Calculated properties

Mg2PbS3, (11-20) thin film, thickness t ≈ 8 Å (ordered-cell indices), Sn substitution at the outermost Pb sites by HSE03 → calculated minimum vertical band gap 2.080 eV
TaPd2 in I4/mmm, tetragonal, (001) slab, thickness t = 12.5 Å by HSEsol → calculated band gap E_g 0.00 eV
Mg6YAg4 in P-6m2 by r²SCAN → density of states within about 0.4 eV of the Fermi energy 0.405 states/eV per atom
rock-salt InSb in Fm-3m by SevenNet-0 (machine-learned potential) → mean atomic volume 28.9 Å³/atom; vs expt.: InSb (F-43m): volume = 34.12 Å³/atom (diffraction)
Nb3WC4 in R-3m, Mo substituting for W, 1 in 4 by r2SCAN+SOC → density of states within about 0.4 eV of the Fermi energy 0.372 states/eV per atom
L12 CrPt3 in Pm-3m, (311) surface, 5.8 Å film by vdW-DF-cx → density of states within about 0.2 eV of the Fermi energy 1.214 states/eV per atom, DOS spin polarization near E_F 46.26 %, maximum site-projected spin moment 3.085 Bohr magnetons
SiGe in P6_3mc, hexagonal, neutral silicon monovacancy (site 1 of 3), supercell size: 36 atoms by PBEsol (remark: doubtful: the moment doesn't fit the electron count, so bands are partly filled on this k-mesh) → net spin magnetisation per cell 0.667 Bohr magnetons, maximum site-projected spin moment 0.074 Bohr magnetons
L12 CoPt3, substitutional gallium impurity at the platinum site, on 1 of 24 sublattice sites by PBEsol → substitution energy E_sub -1.07 eV
Ni6Zn2Ge in P-62m, hexagonal, neutral nickel monovacancy (13-fold site), supercell size: 27 atoms by LDA → density of states within about 0.4 eV of the Fermi energy 0.892 states/eV per atom
Cs2MoO2S2 in C2/c, monoclinic, (001) slab, thickness t = 8.7 Å by HSE06 → calculated band gap E_g 3.60 eV
RuCoNi2 in P-6m2, hexagonal, (11-20) slab, thickness t = 3.8 Å by WC → E_vac − E_F 4.20 eV
BaMo6Te6 in P-6, hexagonal, substitutional tin impurity at the molybdenum site (site 1 of 2), on 1 of 12 sublattice sites by PBEsol → calculated largest spacing between adjacent energy levels near the Fermi level 0.219 eV, calculated ε(lowest unoccupied) − ε(highest occupied) 0.219 eV
Mg3CuAl3Ge2 in P31m, trigonal, neutral magnesium self-interstitial, 27-atom supercell, referenced to the pure elements by PBEsol (remark: doubtful: a label or description may not fit the structure that was computed) → formation energy 2.48 eV
C54 titanium digermanide in Fddd, orthorhombic, (001) slab, thickness t = 8.7 Å by PET-OMat-S (machine-learned potential) → surface energy 1.33 J/m2
V2CoNi2Si4 in P3m1, trigonal by PBEsol (remark: without LO-TO splitting) → highest optical phonon frequency at Γ 365 1/cm
SnI2O6F2, substitutional chlorine impurity at the oxygen site (site 1 of 3) in a sheet, on 1 of 18 sublattice sites by HSE06 → calculated largest spacing between adjacent energy levels near the Fermi level 1.802 eV, calculated ε(lowest unoccupied) − ε(highest occupied) 1.802 eV, net spin magnetisation per cell 1 Bohr magnetons, maximum site-projected spin moment 0.160 Bohr magnetons
Bi2Sb2S3Te3, neutral sulfur monovacancy (next to 1 Bi and 2 Sb) in a sheet, supercell size: 20 atoms by LAK → electron affinity 4.26 eV
Ca6Zn5Ga in Cmmm, (010) surface, 7.6 Å film by r²SCAN → mean nearest-neighbour (NN) spacing 3.087 angstrom, film thickness (nucleus to nucleus) 5.174 angstrom, separation of the closest pair of atoms 2.997 angstrom
Ca2HfIr3 in P6_3/mmc, hexagonal, (10-10) slab, thickness t = 4.9 Å by r²SCAN → mean nearest-neighbour (NN) spacing 2.713 angstrom, film thickness (nucleus to nucleus) 3.791 angstrom, separation of the closest pair of atoms 2.446 angstrom
CoNiInSb in P2_1, monoclinic by HSE12s+SOC → calculated band gap E_g 0.00 eV
La5P4As, (001) film, about 11 Å thick ({110} on the underlying cubic axes) by PBEsol → lattice constant a 4.247 angstrom, b-axis lattice constant 6.004 angstrom, mean nearest-neighbour (NN) spacing 2.898 angstrom, thickness d from the bottommost to the topmost atom 8.333 angstrom
TiNi9Sb2 in P4/mmm, tetragonal, neutral antimony on the titanium site, 48-atom supercell, referenced to the pure elements by HSE06 (remark: doubtful: it includes the strain energy of another functional's geometry) → formation energy 1.16 eV
Ba5V5O14 in P-3m1, trigonal, substitutional bromine impurity at the oxygen site (2-fold site), on 1 of 14 sublattice sites by WC (remark: doubtful: it includes the strain energy of another functional's geometry) → substitution energy E_sub 3.34 eV
PdZn3 in I4/mmm, (100) surface, 7.5 Å film by PBEsol → E_vac − E_F 4.41 eV